First-principles data

GFN1-xTB (tight binding) predicts that 2H-tungsten disulfide (+1.2% shear deformation between [0001] and [11-20]) (remark: doubtful: it relaxed to a cell whose proportions differ from the given one's by over 8%) has a calculated direct gap Eg,dir of 2.151 eV. In experiments on unstrained WS2 (P63/mmc), the smallest direct gap is 2.0 eV (300 K, A exciton transition energy, exciton binding not added).

PBEsol predicts that Ga4N2PAs (I-42m, #121) has a ΔEf of -0.19 eV/atom.

PET-OMAD-S (machine-learned potential) gives BaMg2O3 (Immm) (at 4 GPa) a V/N of 12.8 Å³ per atom.

PBEsol predicts that WPtAgAl (F-43m) has a density of states N(E) averaged over approximately EF ± 0.2 eV of 1.226 states/eV per atom, a mean Fermi speed of 1.878 10⁵ m/s, a Hill shear modulus of 49.04 GPa, a Young's modulus E in the Hill approximation of 136.3 GPa, a C11 of 236.7 GPa and a C12 of 190.0 GPa.

vdW-DF3-opt2 gives niobium arsenide (I41md, #109) (biaxially strained by -1% in the (110) plane) a V/N of 17.1 Å³ per atom. Measurements on unstrained NbAs (I41md) find a volume of 17.39 Å³/atom (diffraction).

HISS gives CaScLi2Ga2 (P-3m1, #164) a density of states N(E) averaged over approximately EF ± 0.2 eV of 0.428 states/eV per atom.

HSE06 predicts that Ag2GeS2Te (Cmc21, #36) (+3% shear deformation between [010] and [001]) has a softest optical mode frequency at q = 0 (negative if unstable) of 29.52 cm-1.

PBEsol+DMFT gives LaCuO3 (R-3c) (-0.5% biaxial strain in the (10-10) plane) a maximum long-time d-shell magnetic moment in the paramagnetic phase of 0.106 μB, a largest unscreened (instantaneous) d-shell local moment of 0.941 μB and a m*/m_band of 1.316.

MS-B86bl predicts that ScSb2 (I4/mcm) has a ΔEf of -0.56 eV/atom.

PET-OMAD-S+D3(BJ) (machine-learned potential) gives YZnAsS (R-3m) a C44 of 31.89 GPa and a Poisson's ratio (Hill) of 0.334.

r²SCAN predicts that GaS (Pnnm) (+2% uniaxial strain along [100]) has a largest S–ligand distance in the first coordination shell of 2.338 angstrom and an average transverse strain of -0.528 %.

MACE-MPA-0 (machine-learned potential) gives Mn3Pb (P63/mmc) a ΔEf of 0.34 eV/atom.

r²SCAN+rVV10 gives Ti8Mo2NiPd (I4/mmm, #139) a V/N of 15.5 Å³ per atom.

rVV10 gives Sc2SnSi3O11 (P1, #1) a ΔEf of -2.78 eV/atom.

r²SCAN predicts that ScAuC2 (Amm2, #38) (with the lattice vectors of ScNiC2) has a calculated energy gap of 0.00 eV.

vdW-DF3-opt1 predicts that Ti3In (Fmmm, #69) has a V/N of 17.5 Å³ per atom.

PET-OMAD-S (machine-learned potential) predicts that wurtzite aluminum nitride (-2% uniaxial strain parallel to [0001]) has a strain energy of 4.121 meV per atom and a σ_uniaxial (tensile > 0) of -5.925 GPa.

r²SCAN gives Ta4SbC2As (P-6m2) a density of states N(E) averaged over approximately EF ± 0.2 eV of 0.389 states/eV per atom.

HSEsol gives CsMg2Hg2As3 (Pmmm, #47) a calculated energy gap of 0.55 eV.

r²SCAN+D3(BJ) predicts that I2Cl (P1, #1) has a unit cell dimension a of 4.708 angstrom, a lattice parameter b of 5.385 angstrom, a c lattice constant of 9.646 angstrom, a mass density of 4.032 g/cm^3, a mean nearest-neighbour (NN) spacing of 2.644 angstrom and an avg. NN distance (Cl) of 2.533 angstrom.

r²SCAN predicts that K2PBr5 (C2, #5) has a mass density of 2.617 g/cm^3, a mean nearest-neighbour (NN) spacing of 2.679 angstrom, a unit cell dimension a of 13.79 angstrom, a lattice parameter b of 6.118 angstrom, a c lattice constant of 8.970 angstrom and a ∠(a, c) of the conventional cell of 121.5 deg.

LDA gives YTeBr (Pmmn, #59) (biaxially strained by +2% in the (001) plane) a strain energy of 6.742 meV per atom and a mean in-plane stress (negative in compression) of 1.756 GPa.

PBEsol predicts that Sr2Mg2PdPtSi4 (C222, #21) (biaxially strained by +1.5% in the (100) plane) has a density of states N(E) averaged over approximately EF ± 0.2 eV of 0.324 states/eV per atom, a strain energy of 4.567 meV per atom and a mean in-plane stress (negative in compression) of 2.568 GPa.

PBEsol gives GaAl3P2As2 (Pmm2, #25) (at p = 6 GPa) a V/N of 20.2 Å³ per atom.

MACE-MPA-0 (machine-learned potential) predicts that InAl2P3 (I-4m2, #119) (remark: without LO-TO splitting) has a highest-frequency Γ mode without LO–TO splitting of 427 cm-1.

r²SCAN gives CoGaSn (F-43m, #216) a ΔEf of -0.03 eV/atom.

GAM predicts that Cd2HgZn2Te5 (R3m, #160) (remark: doubtful: the gap is so narrow that the bands may be crossed or inverted) has a calculated energy gap of 0.11 eV.

r²SCAN gives Na2MgSnBr6 (R3, #146) (remark: without LO-TO splitting) a highest-frequency Γ mode without LO–TO splitting of 208 cm-1.

r²SCAN+D3(BJ) gives potassium hexafluoropalladate(IV) (P-3m1, #164) a static dielectric constant κ of 5.7.

r²SCAN gives In2Al2P3As (P-4m2, #115) (+1.5% uniaxial strain parallel to [110]) a softest optical mode frequency at q = 0 (negative if unstable) of 54.10 cm-1.

PBEsol gives K3RbBeAs2 (R3m, #160) (with the lattice vectors of K3RbBeP2) (remark: without LO-TO splitting) a highest-frequency Γ mode without LO–TO splitting of 807 cm-1.

HSE06 predicts that Ba3CaIr2Ag2N2 (Fmmm) has a ΔEf of -0.45 eV/atom.